## CGdRh₃ in Pm3̄m
MS-B86bl results
net magnetic moment μ: 1.4 μ_B/atom
lab value: saturation moment per atom = 1.402 μB (cubic perovskite, powder, in a saturating field, SQUID magnetometry)

## CoFe₂Ni₄Pd in Pmma, superlattice with 2/2 periodicity
GGA-PBEsol results
net magnetic moment μ: 1.3 μ_B/atom

## HfSe₄V in P3̄m1
r2SCAN+rVV10 results
net magnetic moment μ: 0.2 μ_B/atom

## CaSi₄U in Pmma, superlattice with 2/2 periodicity
optB86b-vdW results
remark: not the ground state
net magnetic moment μ: 0.2 μ_B/atom

## Co₂Ta in Fd3̄m
HISS results
net magnetic moment μ: 0.8 μ_B/atom

## Co₂GaGe in Fm3̄m
HSE results
net magnetic moment μ: 0.5 μ_B/atom

## B₃CrMo in Amm2, superlattice with 1/1 periodicity
MS-B86bl results
net magnetic moment μ: 0.3 μ_B/atom

## Fe₃WZr₂ in R3̄m
r²SCAN results
net magnetic moment μ: 0.9 μ_B/atom

## Ag₂AlCl₆FeI₂ in P1, superlattice with 1/1 periodicity
r²SCAN results
net magnetic moment μ: 0.4 μ_B/atom

## FeCoRuGe in F-43m, 1 + 1 superlattice
BLYP results
net magnetic moment μ: 1.1 μ_B/atom
lab value: FeCoRuGe (F-43m): saturation moment per atom = 1.25 μB (5 K, isothermal magnetisation)

## CeAuSi in P63mc
GGA-PBEsol results
net magnetic moment μ: 0.3 μ_B/atom

## AlCoMnPt in F4̄3m
mBEEF results
net magnetic moment μ: 1.3 μ_B/atom

## B₄Co₃Ir₃Sc₂ in P6/mmm, superlattice with 1/1 periodicity
LDA (VWN) results
net magnetic moment μ: 0.0 μ_B/atom

## AlCr₄Ga in P4/mmm, superlattice with 1/1 periodicity
GGA-PBEsol results
remark: doubtful
net magnetic moment μ: 0.0 μ_B/atom

## Co₄FePd₃ in I4/mmm
GGA-PBEsol results
remark: doubtful
net magnetic moment μ: 1.3 μ_B/atom

## Nd₂O₃ in P3̄m1
HSE results
net magnetic moment μ: 1.2 μ_B/atom